First-principles data

* orthorhombic In1 Ni2 Sb1 (space group Pmn2₁, no. 31), +2% axial strain along [100] at fixed cross-section: DFT-PBE mean density of states in a window of roughly ±0.2 eV centred on EF 0.380 states/eV per atom, elastic strain energy 2.700 meV per atom, uniaxial stress σ (positive in tension) 2.575 GPa
* rhombohedral As1 Bi1 In1 Sb1 (space group R3m, no. 160): MACE-MPA-0 (machine-learned potential) wavenumber of the lowest-lying optical phonon at the Brillouin zone centre (negative if imaginary) 50.60 1/cm
* A-type lanthanum(III) oxide, (0001) biaxial strain, ε = -3%: DFT-PBEsol (remark: without LO-TO splitting) maximum zone-center phonon frequency (no LO-TO splitting) 446 1/cm [lab value: unstrained La2O3 (P-3m1): highest zone-centre phonon = 408 cm⁻¹ (single crystal, Raman spectroscopy)]
* trigonal Al1 As2 Ga1 (space group P3m1, no. 156): DFT-PBEsol arithmetic mean of the Voigt and Reuss shear moduli 40.03 GPa, polycrystalline Young's modulus (Hill) 101.0 GPa, C11 129.8 GPa, C12 47.54 GPa, C13 32.80 GPa
* MnRu3B2C2 (space group P-6m2): DFT (LDA) calculated energy band gap 0.00 eV
* B1 lead(II) selenide, initial symmetry R3m: rVV10 total energy with respect to the Cmcm structure -52.39 meV per atom
* monoclinic potassium hexachlorostannate(IV): SCAN electron effective mass 0.78 m_0
* orthorhombic Al1 S4 V1 (space group Cmmm, no. 65): DFT-PBEsol atomic volume 17.8 Å³ per atom
* tetragonal Ge3 Sn1 (space group P4̄m2, no. 115), ε_[110] = +2%, uniaxial: DFT-PBE mean density of states in a window of roughly ±0.2 eV centred on EF 0.054 states/eV per atom
* monoclinic As1 In4 P3 (space group Cm, no. 8), (001) biaxial strain, ε = +1.5%: DFT-r2SCAN distance from In to its farthest first-shell neighbor 2.647 angstrom, strain along the (001) plane normal -1.285 %
* rock-salt HfN (space group Fm-3m), -2% uniaxial strain along [001]: DFT (LDA) mean density of states in a window of roughly ±0.2 eV centred on EF 0.300 states/eV per atom, avg. Fermi velocity vF 10.92 10⁵ m/s
* Pd6GeSi2 (space group P-6), at 9 GPa: DFT-PBE calculated energy band gap 0.00 eV
* ScGaZnO4 (space group R3m): DFT-PBE (remark: without LO-TO splitting) maximum zone-center phonon frequency (no LO-TO splitting) 625 1/cm
* rhombohedral La2 O6 Pb1 Ti1 (space group R3̄, no. 148): r2SCAN+rVV10 atomic volume 14.7 Å³ per atom
* wurtzite carborundum, ε_[0001] = -1.5%, uniaxial: DFT-r2SCAN mean lateral strain ε_lat 0.121 %
* germanium(II) sulfide, two-dimensional structure, lattice parameters set to GeSe values: DFT-PBE (remark: without LO-TO splitting) maximum zone-center phonon frequency (no LO-TO splitting) 343 1/cm